Calculated properties

DFT-LDA gives AuGaSSe (P3m1) a formation energy of -0.26 eV per atom. DFT (PBEsol) predicts that lithium magnesium borate (C2/c) (remark: without LO-TO splitting) has a highest phonon wavenumber at q = 0 (without LO–TO splitting) of 1288 cm^-1. DFT (PBEsol) gives TiCrN₂ (P3̄m1) (at 15 GPa) (remark: doubtful) a mean atomic volume of 8.3 Å3/atom. DFT (PBEsol) predicts that IrRh₂Al (P4/mmm) (remark: without LO-TO splitting) has a highest phonon wavenumber at q = 0 (without LO–TO splitting) of 320 cm^-1. DFT (PBEsol) gives PbLaFe₂O₆ (R32) a formation energy of -1.90 eV per atom. DFT (PBEsol) predicts that ordered Ga₀.₅Al₀.₅N (P3m1) (+1% biaxial strain in the (0001) plane) has a (0001) out-of-plane strain of -0.519 %. MS2 gives MgAgAl₂ (P6̄m2) (at 6 GPa) an electronic density of states near the Fermi level (within about 0.2 eV) of 0.423 states/eV per atom and an average band velocity magnitude at EF of 9.698 10⁵ m/s. DFT (PBEsol) gives PtNiSi₂ (Pmc2₁) a maximum first-shell Ni–neighbour separation r_max of 2.779 Å. DFT (PBEsol) gives ordered Zn₀.₅Cd₀.₅Se₀.₅Te₀.₅ (P3m1) (-1% biaxial strain in the (11-20) plane) a mean atomic volume of 27.8 Å3/atom. r2SCAN meta-GGA predicts that Lu₂ScAlO₆ (I4/m) (at 16 GPa) has a theoretical lowest direct bandgap of 4.067 eV. DFT (PBEsol) gives moissanite-6H (silicon carbide) a ΔE (vs. P3m1 phase) of -0.23 meV per atom. r²SCAN+rVV10 predicts that Mg₂TiSiO₆ (R3) (at 9 GPa) has a theoretical lowest direct bandgap of 4.048 eV. SevenNet-l3i5 (machine-learned potential) gives ordered Sn₀.₅Ge₀.₂₅Si₀.₂₅O₂ (C2/m) (remark: without LO-TO splitting) a highest phonon wavenumber at q = 0 (without LO–TO splitting) of 773 cm^-1. HSEsol predicts that anatase titanium dioxide (I4₁/amd) (-3% biaxial strain in the (100) plane) has a theoretical electronic band gap of 3.56 eV. When unstrained TiO2 (anatase, I41/amd) is measured, the band gap is 3.2 eV. DFT-LDA gives manganese telluride (Cmcm) a mean atomic volume of 21.5 Å3/atom. Experiment gives MnTe (P63/mmc) a volume of 25.25 Å³/atom (diffraction). WC gives Na₂Ti₃Cl₈ (R3m) (remark: doubtful: it includes the strain energy of another functional's geometry) a formation energy of -1.65 eV per atom. r²SCAN+rVV10 predicts that 1T-platinum diselenide (P3̄m1) (remark: doubtful: it relaxed to a cell whose proportions differ from the given one's by over 8%) has an electronic density of states near the Fermi level (within about 0.2 eV) of 0.109 states/eV per atom. MACE-MPA-0 (machine-learned potential) predicts that rhombohedral perovskite cesium germanium trichloride (on the lattice of CsGeBr3) has a VRH shear modulus G of 3.43 GPa, a Hill-averaged Young's modulus of 8.47 GPa, a C11 of 10.34 GPa, a C12 of 2.69 GPa, a C13 of 3.28 GPa and a C33 of 9.09 GPa. PBE+rVV10L gives fcc molybdenum (remark: doubtful: the cell is unstable against strain in DFT) a C11 of 121.0 GPa, a C12 of 312.5 GPa and a C44 of -1.63 GPa. DFT (PBEsol) predicts that a sheet of Sb2SeTe2 has a VBM depth below vacuum of 4.96 eV. DFT (PBEsol) predicts that a sheet of Ga2SbAsSe3Te3 has a formation energy of -0.17 eV per atom. r2SCAN meta-GGA predicts that a sheet of BiAs3Se3Te3 (on the lattice of BiSb3Se3Te3) (remark: doubtful) has a hole effective mass (harmonic mean over directions) of 0.544 m_0. MACE-MPA-0 (machine-learned potential) predicts that FeCo2Pd2 (I4/mmm) has a C44 of 100.9 GPa, a polycrystalline Poisson's ratio ν (Hill average) of 0.345, a polycrystalline longitudinal elastic wave velocity vl of 4.799 km/s, a polycrystalline transverse sound velocity of 2.333 km/s and a Debye temperature (elastic) of 330.2 K. DFT (PBE) gives Ga₃PSb₂ (P3m1) (at 1.5 GPa) a mean atomic volume of 26.1 Å3/atom.